First-principles data

Formula  Symmetry  System  Functional  Remark  Result  measured
VNbO4  Cmmm, no. 65  -  DFT-PBEsol  -  density of electronic states g(E) within roughly 0.4 eV on either side of the Fermi level 0.542 states/eV per atom; spin polarization near the Fermi level 76.48 %; highest spin magnetic moment among all atomic sites 1.194 μB  -
ordered InGa0.5Sc1.5AsN4  Pm, no. 6  -  DFT (r2SCAN)  -  average volume per atom 14.5 Å³/atom  -
niobium diarsenide(100) slab  C2/m, no. 12  film thickness 16.4 Å  hybrid DFT (HSE06)  -  theoretical band gap 0.00 eV  bulk NbAs2 (C2/m): band gap = 0 eV (a metal, no gap)
ordered GaTe0.75S0.25  -  free-standing 2D crystal  vdW-DF-cx  doubtful: it includes the strain energy of another functional's geometry  alloy formation energy referenced to the corresponding GaS and GaTe sheets 33.08 meV per atom  -
V4Fe4BiSb3  P-43m, no. 215  -  DFT (r2SCAN)  -  average volume per atom 16.1 Å³/atom  -
ordered GaAs0.25P0.25Sb0.5  Pm, no. 6  -  DFT (r2SCAN)  -  lattice parameter a 6.793 Å; b-axis lattice constant 4.116 Å; lattice constant c 7.137 Å  -
SrPbZrNbO6  P2/m, no. 10  -  DFT-PBEsol  -  density of electronic states g(E) within roughly 0.4 eV on either side of the Fermi level 0.280 states/eV per atom  -
Ti5Al2C3 MAX phase  -  Pb atom occupying an Al lattice site, with 16.7% lead  DFT (r2SCAN)  -  lattice parameter a 3.084 Å; lattice constant c 48.65 Å; average distance from the dopant site to its 12 nearest neighbors 3.014 Å; volumetric strain based on volume per atom 1.443 %  -
Heusler LiAg2Sn  Fm-3m  Rh substituting for Ag, 1 in 16  DFT-PBE  -  substitutional energy -0.24 eV  -
ordered WGe0.5Si1.5  Amm2, no. 38  -  PET-OMat-S (machine-learned potential)  -  enthalpy of formation -0.21 eV per atom  -
indium monotelluride  P63/mmc, no. 194  free-standing 2D crystal, layer count 2  DFT (LDA)  -  EA 4.30 eV  -
W3S4Se2  Cm, no. 8  free-standing 2D crystal, layer count 2  DFT (LDA)  -  theoretical direct band gap 1.499 eV  -